AuCu3-type ScIn3 in Pm-3m / GGA-PBEsol / longitudinal speed of sound in a polycrystal 3.732 km/s / transverse speed of sound in a polycrystal 1.925 km/s / elastic Debye temperature 228.7 K
rock-salt scandium antimonide in Fm-3m, cubic / PET-OMat-S (machine-learned potential) / longitudinal speed of sound in a polycrystal 4.430 km/s / transverse speed of sound in a polycrystal 2.422 km/s / elastic Debye temperature 272.9 K
Heusler LuPd2Pb / PET-OMAD-S (machine-learned potential) / longitudinal speed of sound in a polycrystal 3.254 km/s / transverse speed of sound in a polycrystal 1.360 km/s / elastic Debye temperature 171.7 K
Lu2ZrB6 in R-3m, rhombohedral / GGA-PBEsol / longitudinal speed of sound in a polycrystal 7.417 km/s / transverse speed of sound in a polycrystal 4.852 km/s / elastic Debye temperature 720.6 K
ZrIr3 in Pm-3m, cubic, in the TiIr3 lattice / PET-OMAD-S (machine-learned potential) / longitudinal speed of sound in a polycrystal 5.759 km/s / transverse speed of sound in a polycrystal 3.185 km/s / elastic Debye temperature 437.7 K
2H-silicon carbide, ε_biax = -1.6% in the (11-20) plane / GGA-PBEsol / longitudinal speed of sound in a polycrystal 12.25 km/s / transverse speed of sound in a polycrystal 7.539 km/s / elastic Debye temperature 1147 K [measured: unstrained SiC (3C, F-43m): Debye temperature 1200 K (300 K); unstrained SiC (phase not stated): longitudinal speed of sound 11400 m/s, or 11.4 km/s (ceramic, sintered, high density plate, ultrasound), transverse speed of sound 7.8 km/s (ceramic, armour-grade tile, density 3.154 g/cm3, ultrasonic)]
CsCl-type CaPd in Pm-3m, cubic / PET-MAD-S 1.6 (machine-learned potential) / longitudinal speed of sound in a polycrystal 4.089 km/s / transverse speed of sound in a polycrystal 2.051 km/s / elastic Debye temperature 246.6 K
rock-salt RbBr in Fm-3m / GGA-PBEsol / longitudinal speed of sound in a polycrystal 2.601 km/s / transverse speed of sound in a polycrystal 1.423 km/s / elastic Debye temperature 138.1 K [measured: longitudinal speed of sound 2.58 km/s (B1, polycrystal), transverse speed of sound 1.4 km/s (at 298 K), Debye temperature 134 K (NaCl type, calorimetric)]
wurtzite AlN in P63mc, +4.5% biaxial strain in the (0001) plane / GGA-PBEsol / longitudinal speed of sound in a polycrystal 9.780 km/s / transverse speed of sound in a polycrystal 5.894 km/s / elastic Debye temperature 870.5 K [measured: unstrained AlN (P63mc): longitudinal speed of sound 11 km/s, transverse speed of sound 6.4 km/s (from the single-crystal elastic constants), Debye temperature 967 K (from elastic constants, from the measured elastic constants of Gerlich)]
cubic barium fluoride in Fm-3m, cubic / PET-OMAD-S (machine-learned potential) / longitudinal speed of sound in a polycrystal 4.318 km/s / transverse speed of sound in a polycrystal 2.108 km/s / elastic Debye temperature 262.1 K [measured: longitudinal speed of sound 4.342 km/s (fluorite, 298 K, Hill average, pulse superposition), transverse speed of sound 2.284 km/s (fluorite, 298 K, Hill average, pulse superposition), Debye temperature 282 K (from elastic constants, ultrasonic elastic constants at low temperature)]
cubic boron nitride, ε_biax = +1% in the (001) plane / GGA-PBEsol / longitudinal speed of sound in a polycrystal 15.84 km/s / transverse speed of sound in a polycrystal 10.45 km/s / elastic Debye temperature 1878 K [measured: unstrained BN (zinc blende, F-43m): longitudinal speed of sound 16000 m/s (orientational average, inelastic X-ray scattering), transverse speed of sound 10780 m/s (average calculated from measured elastic moduli); unstrained BN (zincblende, F-43m): Debye temperature 1700 K (derived from infrared spectrum, infrared spectroscopy)]
GaAlN2 in P3m1, trigonal, ε_biax = -1.2% in the (0001) plane / GGA-PBEsol / longitudinal speed of sound in a polycrystal 8.660 km/s / transverse speed of sound in a polycrystal 4.839 km/s / elastic Debye temperature 726.8 K
Zr2TaB6 in R-3m, rhombohedral / GGA-PBE / longitudinal speed of sound in a polycrystal 8.350 km/s / transverse speed of sound in a polycrystal 5.282 km/s / elastic Debye temperature 806.8 K
rock-salt barium sulphide in Fm-3m, cubic / PET-OMAD-S (machine-learned potential) / longitudinal speed of sound in a polycrystal 4.170 km/s / transverse speed of sound in a polycrystal 2.327 km/s / elastic Debye temperature 243.1 K
AlIn3Sb4 in P-43m, cubic / GGA-PBEsol / longitudinal speed of sound in a polycrystal 3.701 km/s / transverse speed of sound in a polycrystal 2.018 km/s / elastic Debye temperature 208.5 K
normal spinel magnesium aluminum oxide / rigid-ion Morse (force field) / longitudinal speed of sound in a polycrystal 9.395 km/s / transverse speed of sound in a polycrystal 4.718 km/s / elastic Debye temperature 746.7 K [measured: longitudinal speed of sound 9.76 km/s (spinel, single crystal, 298 K, Hill average from single-crystal elastic constants), transverse speed of sound 5540 m/s, or 5.54 km/s (spinel, polycrystal), Debye temperature 860 K]